Computed values

alpha-Zn3P2, under biaxial strain of -3% in the (001) plane, other dimensions fixed | HSE06 | average nearest-neighbor distance 2.328 Å | minimum first-shell coordination distance d_min of P 2.302 Å | first-shell P bond distance (max.) 2.529 Å
cubic MoN (space group Pm-3m) | MS1 | average volume per atom 11.4 A^3/atom [experiment: MoN (P63mc): volume = 10.01 Å³/atom (diffraction)]